compound & symmetry & system & experimental value & functional & result \\
\hline
chromium tantalate & I4$_1$md, #109 & - & - & DFT-r2SCAN & a-axis length 6.581 angstrom; lattice parameter c 6.020 angstrom; D$_{calc}$ 7.564 g cm⁻³; average distance from each atom to its closest neighbor 1.950 angstrom; shortest interatomic contact 1.922 angstrom \\
Ta$_4$VC$_5$ & R-3m, #166 & phosphorus substitutional on carbon (P$_\text{C}$) (site 1 of 3), 20% P substitution & - & DFT-PBE & a-axis length 3.148 angstrom; lattice parameter c 41.22 angstrom; ⟨d⟩ from the doped site to its 6 NNs 2.633 angstrom; per-atom volume change ΔV/V$_0$ 8.981 % \\
alpha-gallium fluoride & - & - & a = 5.012, c = 12.99 Å (293 K, diffraction), density 4.5 g/cm³ & DFT-PBE & a-axis length 5.102 angstrom; lattice parameter c 13.29 angstrom; D$_{calc}$ 4.214 g cm⁻³; average distance from each atom to its closest neighbor 1.924 angstrom; Ga–neighbour distance averaged over the 6 closest atoms 1.924 angstrom \\
Ti3NbN4 & P4/mmm & - & - & DFT-PBE & a-axis length 3.040 angstrom; lattice parameter c 8.589 angstrom \\
rhombohedral aluminum carbide & - & germanium substitutional on aluminum (Ge$_\text{Al}$) (site 2 of 2), 1 out of 16 & - & DFT-r2SCAN & a-axis length 3.356 angstrom; lattice parameter c 24.87 angstrom; ⟨d⟩ from the doped site to its 4 NNs 2.137 angstrom; per-atom volume change ΔV/V$_0$ 1.101 % \\
Si$_3$Ge$_5$ & P-43m, #215 & - & - & DFT-r2SCAN & a-axis length 5.575 angstrom \\
RuNiGe2 & Pmn21 & - & - & DFT-r2SCAN & a-axis length 3.166 angstrom; cell length b 5.590 angstrom; lattice parameter c 6.372 angstrom \\
Sn2SeTe & R-3m & - & - & DFT-PBE & a-axis length 4.404 angstrom; lattice parameter c 43.07 angstrom \\